Mo₅Ge₃ [P6₃/mcm, hexagonal] by PBE -> lattice parameter a 7.452 angstrom
LiGaSe2 [Pna21] by r2SCAN -> lattice parameter a 6.878 angstrom, lattice constant b 8.278 angstrom, c lattice constant 6.591 angstrom [experiment: a = 6.832, b = 8.237, c = 6.535 Å (diffraction, on the paper's own axes)]
tetragonal BiOBr by PBE (remark: it relaxed far from the starting structure) -> lattice parameter a 3.948 angstrom, c lattice constant 9.459 angstrom [experiment: a = 3.926, c = 8.103 Å (PbFCl type, 298 K)]
YAH (YAlO₃) by r2SCAN -> lattice parameter a 3.453 angstrom, c lattice constant 11.382 angstrom [experiment: a = 3.678, c = 10.52 Å (hexagonal)]